| Compound | Space group | Method | Computed VBM–CBM gap [eV] | measured |
|---|---|---|---|---|
| La2(CN2)3 | C2/m | GW (G0W0 from r2SCAN) | 4.57 | - |
| CuHfNaSe3 | #62 | r²SCAN | 0.59 | CuHfNaSe3 (P21/m): band gap = 1.3 eV (powder, diffuse reflectance) |